DFT results

With DFT (r2SCAN), we obtain for Ca2STe (P4/mmm) a volume of 28.2 Å³ per atom.
Calculations on SnTe (Cmc21) with r²SCAN+rVV10 yield a volume of 32.3 Å³ per atom. As measured, SnTe (Fm-3m) has a volume of 31.55 Å³/atom (diffraction).
With DFT-PBEsol, we obtain for Mo₅W₂Zr (I4/mmm, no. 139) a volume of 15.9 Å³ per atom.
Calculations on SrBi2O6 (P-31m) (+1.5% biaxial strain in the (10-10) plane) with PET-MAD-S 1.6 (machine-learned potential) yield a volume of 16.3 Å³ per atom. As measured, unstrained SrBi2O6 (P-31m) has a volume of 15.77 Å³/atom (diffraction).